| Compound | Space group | System | Method | Remark | Result | experimental value |
|---|---|---|---|---|---|---|
| NbCo4Ag | F-43m, cubic | neutral antisite Nb on the Ag sublattice (Nb_Ag), supercell of 24 atoms | HISS | - | density of states within about 0.4 eV of the Fermi energy 0.357 states/eV per atom; spin polarisation near the Fermi level 7.08 %; M_tot per cell 28.64 μB; highest spin moment of any atom 2.088 μB | - |
| LiCd2AlSe4 | I-4, tetragonal | substitutional Ni impurity at the Al site (Ni_Al), 1 out of 5 | r2SCAN | - | ΔE_sub 3.10 eV | - |
| Cs2CaCdI6 | P-3m1 | (10-10) surface, 14.3 Å film | r2SCAN+D4 | - | ionisation energy 5.72 eV | - |
| WGe2 (tungsten digermanide) | I4/mmm, tetragonal | substitutional Ta impurity at the W site (Ta_W), 1 out of 9 | r2SCAN | - | cell length a 3.329 angstrom; unit cell dimension c 8.208 angstrom; average nearest-neighbor distance at the 10-coordinate dopant site 2.730 angstrom; relative change in volume per atom 0.673 % | - |
| CaPd4Ge2 | P42/mnm, tetragonal | substitutional Li impurity at the Pd site (Li_Pd), 1 out of 16 | optB88-vdW | - | density of states within about 0.4 eV of the Fermi energy 0.454 states/eV per atom | - |
| MgNb2Ir3 | P4/mmm | (110) surface, 6.2 Å film | HSE06 | - | computed energy gap 0.00 eV | - |
| MoPt3Ni3 | P63/m, hexagonal | substitutional Zn impurity at the Ni site (Zn_Ni), 1 out of 12 | HSE06 | - | density of states within about 0.4 eV of the Fermi energy 0.542 states/eV per atom | - |
| LaGdCd6 | P-6m2, hexagonal | - | HSE06 | - | density of states within about 0.4 eV of the Fermi energy 0.486 states/eV per atom; spin polarisation near the Fermi level -4.01 %; highest spin moment of any atom 7.274 μB | - |
| Sr2NiRu3Ge4 | C222, orthorhombic | - | MACE-MPA-0 (machine-learned potential) | - | Debye temperature from elastic wave velocities 311.0 K | - |
| ZrTiC | C2/m | (001) surface, 10.8 Å film | vdW-DF-cx | doubtful: it includes the strain energy of another functional's geometry | surface energy per unit area 2.76 J m⁻² | - |
| Nb8MoRh7 | I4mm, tetragonal | mid pair | HSE06 | - | density of states within about 0.4 eV of the Fermi energy 0.717 states/eV per atom | - |
| SrAg2Te2 | P-3m1, trigonal | - | HSE06 | - | electron effective mass 0.14 m_e | - |
| Zr4NiSn | P4/mcc, tetragonal | substitutional Pb impurity at the Sn site (Pb_Sn), 1 out of 4 | LDA | - | density of states within about 0.4 eV of the Fermi energy 1.241 states/eV per atom | - |
| V3Mo5N8 | P-3m1, trigonal | substitutional B impurity at the N site (B_N) (next to 3 Mo and 3 V), 1 out of 16 | HSE06 | - | density of states within about 0.4 eV of the Fermi energy 0.348 states/eV per atom | - |
| KMgBi | P4/nmm, tetragonal | neutral Ar interstitial defect (Ar_i), supercell of 24 atoms | LAK | - | computed max. energy gap near EF 0.685 eV; computed E_LUMO − E_HOMO 0.685 eV | undoped KMgBi (P4/nmm): band gap 0.02 eV (single crystal, 5.2 K, scanning tunnelling spectroscopy) |
| ordered Mg0.5Zn0.5S0.875Se0.125 | Pm, monoclinic | neutral Zn vacancy (V_Zn) (site 4 of 4), supercell of 32 atoms | PBEsol | doubtful | M_tot per cell 0.164 μB; highest spin moment of any atom 0.060 μB | - |
| Li3NbO4 | I-43m | - | LAK | doubtful: it includes the strain energy of another functional's geometry | E_f -2.60 eV per atom | - |
| Hf3N2O3 | Cmc21, orthorhombic | - | AM05 | - | computed max. energy gap near EF 3.259 eV; computed E_LUMO − E_HOMO 3.259 eV | - |
| ordered Fr2PdSb0.75As0.25 | Imm2, orthorhombic | - | r2SCAN | - | average distance between Sb and its 2 nearest neighbours 2.579 angstrom | - |
| In2Ga5P7 | Cm, monoclinic | substitutional Si impurity at the Ga site (Si_Ga) (site 1 of 5), 1 out of 10 | TASK | - | computed max. energy gap near EF 1.731 eV; computed E_LUMO − E_HOMO 0.000 eV | - |
| Hf5TiSn2Ge | Amm2 | - | vdW-DF2 | - | density of states within about 0.4 eV of the Fermi energy 0.607 states/eV per atom | - |
| Sc2PbHfO6 | R3, rhombohedral | neutral antisite Hf on the Pb sublattice (Hf_Pb), supercell of 40 atoms | M05 | - | computed max. energy gap near EF 3.894 eV; computed E_LUMO − E_HOMO 1.364 eV | - |
| ordered Hg0.25Mg0.25Zn0.5Te | Pm, monoclinic | - | PBEsol | - | computed energy gap 0.81 eV | - |
| Sc8SnSb5 | I-4, tetragonal | neutral antisite Sn on the Sb sublattice (Sn_Sb) (site 2 of 2), 28-atom cell, μi = μi(pure element) | SevenNet-0 (machine-learned potential) | - | formation enthalpy 0.48 eV | - |